Simulation summary

ordered ScIn<sub>0.5</sub>Ga<sub>0.5</sub>O<sub>3</sub> (No. 146) by PBEsol -> volume 11.3 Å³/atom
AlGaO3 (R3c), -1% biaxial strain in the (11-20) plane by PBEsol -> lattice constant a 4.862 Å, lattice constant c 13.07 Å, density 5.343 g/cm³, mean distance to the nearest neighbour 1.875 Å, shortest distance from Ga to its first shell of neighbours 1.902 Å, longest distance from Ga to its first shell of neighbours 2.101 Å
ordered NiGe<sub>0.25</sub>Si<sub>0.75</sub> (No. 6), (001) in-plane biaxial strain of -1% by PW91 -> density of states within about 0.2 eV of the Fermi level 0.288 states/eV per atom
high-temperature V3O5 (C2/c), -1% biaxial strain in the (001) plane by PBEsol -> density of states within about 0.4 eV of the Fermi level 0.652 states/eV per atom, spin polarisation near the Fermi level 73.17 %, largest spin moment on one atom 1.595 μB, energy relative to the unstrained cell 2.013 meV/atom, mean in-plane stress, positive in tension -2.507 GPa; vs observed: unstrained V3O5 (P2/c): ordered moment 0.67 μB (for V, 1.5 K, neutron powder diffraction)
ordered Sb<sub>0.5</sub>P<sub>1.5</sub>Al (No. 156) by PET-MAD-S 1.6 (machine-learned potential) (remark: without LO-TO splitting) -> top optical phonon 459 cm-1
ScLaSi2O7 (C2), on the lattice of ScInSi2O7 by PBE -> calculated smallest direct gap 5.135 eV
Ga<sub>3</sub>Al<sub>3</sub>As<sub>5</sub>Sb (No. 156) by PET-OMat-S (machine-learned potential) -> energy of formation -0.33 eV/atom
GaAl<sub>2</sub>P<sub>2</sub>As (No. 156) by PBEsol -> lowest optical phonon at the zone centre (negative if imaginary) 67.68 cm⁻¹, mean electronic relative permittivity 9.562, long-wavelength refractive index (mean over directions) 3.092